Simulation summary

| Crystal | Symmetry | Functional | Remark | Result | lab value |
|---|---|---|---|---|---|
| LuMn<sub>2</sub>Ge<sub>2</sub> | I4/mmm, No. 139 | DFT (r2SCAN) | - | C<sub>abs</sub>/V of a small sphere in water (400–700 nm) 14 μm²/μm³; C<sub>abs</sub>/V of a small sphere in water (700–1350 nm) 5.7 μm²/μm³ | - |
| Sr<sub>2</sub>La<sub>6</sub>Cu<sub>3</sub>TiO<sub>16</sub> | Cmmm, No. 65 | DFT (r2SCAN) | - | conduction-band effective mass along a 0.70 m_0 | - |
| Cs<sub>2</sub>Li<sub>2</sub>CeS<sub>4</sub> | C2/m, No. 12 | r2SCAN + SOC | - | SOC-induced valence-band spin splitting 0.00 meV; valence-band spin-splitting strength α<sub>v</sub> 0.00 eV Å; energy separation of the spin-split conduction bands 0.00 meV; conduction band spin splitting parameter α<sub>c</sub> 0.00 eV Å | - |
| ScIrGe | Pnma, No. 62 | DFT (r2SCAN) | - | mean Bader effective charge Q<sub>B</sub> of Sc 1.63 e; mean Bader effective charge Q<sub>B</sub> of Ir -1.48 e; mean Bader effective charge Q<sub>B</sub> of Ge -0.15 e | - |
| Ca<sub>2</sub>B<sub>2</sub>O<sub>5</sub> (calcium pyroborate) | P-1, No. 2 | DFT (r2SCAN) | - | m<sub>n</sub>* at 27° to the bc-plane normal 0.44 m_0; conduction-band effective mass at 4° from [1−11] 0.60 m_0; conduction-band effective mass at 15° from [011] 0.67 m_0 | - |
| BaEuCu2Se2F2 | P4mm | DFT (r2SCAN) | - | Eu–F nearest-neighbor distance 2.49 Å; Cu–Se nearest-neighbor distance 2.50 Å; Ba–F nearest-neighbor distance 2.63 Å | - |
| BaRh<sub>6</sub>As<sub>4</sub> | P-6m2, No. 187 | DFT (r2SCAN) | - | theoretical bandgap energy 0.00 eV | - |
| PdVTe<sub>6</sub> | P-1, No. 2 | r2SCAN+rVV10 | - | V spin moment magnitude (with SOC) 1.79 μ_B | - |
| Cs<sub>2</sub>Th(BO<sub>3</sub>)<sub>2</sub> | R-3m, No. 166 | hybrid DFT (HSE06) | - | theoretical bandgap energy 5.80 eV | - |
| Ni<sub>6</sub>Au<sub>2</sub>NS | R-3m, No. 166 | DFT (r2SCAN) | - | Re(ε) at 633 nm 1.3; ε″(633 nm) 12 | - |
| Ag3SbS4 | I-42m | DFT (r2SCAN) | - | n-type DOS effective mass 0.12 m_0; effective conduction band density of states (300 K) 1.1e+18 cm⁻³; energy separation to the next conduction band 2.12 eV; effective mass (holes) 0.90 m_0; hole density-of-states effective mass 2.4 m_0; valence-band effective DOS at 300 K 9.1e+19 cm⁻³ | - |
| MgPdF<sub>6</sub> | P-31c, No. 163 | DFT (r2SCAN) | - | mean atomic volume 11.7 Å³ per atom | MgPdF6 (R-3): volume = 12.06 Å³/atom (diffraction) |
| ScInSnBr<sub>6</sub> | P312, No. 149 | r2SCAN + SOC | - | SOC-induced valence-band spin splitting 60 meV; valence-band spin-splitting strength α<sub>v</sub> 0.27 eV Å; energy separation of the spin-split conduction bands 13 meV | - |
| Sr2Rh4AgSb3 | P-4m2 | DFT (r2SCAN) | - | maximum ρλ over the transport axes 24.8 ×10⁻¹⁶ Ω m² | - |
| AgAuIn2O4 | P-6m2 | DFT (r2SCAN) | - | V<sub>zz</sub> at the Ag nucleus -21.6 ×10²¹ V/m²; EFG asymmetry (Ag) 0.00; V<sub>zz</sub> at the In nucleus 8.80 ×10²¹ V/m²; EFG asymmetry (In) 0.00; magnitude of the In quadrupole coupling constant 164 MHz; maximum indium nuclear quadrupole resonance (NQR) frequency 27.4 MHz | - |
| In<sub>2</sub>Bi | P6<sub>3</sub>/mmc, No. 194 | r2SCAN+rVV10 | metallic, and in good metals electrons carry most of the heat | Pugh ratio (K/G) 4.11; v<sub>l</sub> 2.63 km/s; v<sub>t</sub> 1.13 km/s; average speed of sound 1.27 km/s; Debye temperature T<sub>D</sub> 124 K; theoretical minimum κ<sub>L</sub> 0.29 W/m-K | Debye temperature = 92 K (single crystal, calorimetric, normal-state specific heat in 0.5 T) |